| Compound | Symmetry | Method | Computed bandgap energy [eV] | experiment |
|---|---|---|---|---|
| monoclinic Zr3Ga4O12 | C2/m, No. 12 | HSE06 | 4.91 | - |
| hexagonal TaKSe2 | P6_3/mmc, No. 194 | evGW0 | 1.10 | - |
| Ag2CdGeS4 | Pmn21 | r2SCANh | 1.74 | Ag2CdGeS4 (orthorhombic): band gap = 2.32 eV |
| cubic SnTe3O8 | Ia-3, No. 206 | G0W0 with spin-orbit coupling | 5.17 | - |
| cubic Pd3CoMn4 | Im-3m, No. 229 | r²SCAN | 0.00 | - |
| tetragonal PtBe2S3 | P-4m2, No. 115 | HSE06 | 2.45 | - |
| orthorhombic HgLiRbTe2 | Pnma, No. 62 | HSE06+D3 | 1.54 | - |
| CsNaY3(O2)F9 | Ama2 | HSE06 | 6.59 | - |
| monoclinic In3AsSe3 | Cm, No. 8 | DD-RSH-CAM with spin-orbit coupling | 1.15 | - |
| tetragonal Pb2OF2 | P4_2/nmc, No. 137 | HSE06 | 3.97 | - |
| BaBi3 | Pm-3m | r2SCAN+rVV10 | 0.00 | - |
| monoclinic SiO2 | C2/m, No. 12 | r²SCAN | 6.60 | SiO2 (α-quartz, P3121): band gap = 8.9 eV |
| triclinic Re4PS8Br2 | P-1, No. 2 | vdW-DF-cx | 1.31 | - |
| tetragonal BeB2O4 | I-42d, No. 122 | HSE06 | 9.58 | - |
| MgZn3O4 | P-43m | HSE06 | 3.06 | MgZn3O4 (alloy, P63mc): band gap = 3.83 eV (film, optical absorption) |
| Al4Si3O12 | I-43d | HSE06 | 5.74 | - |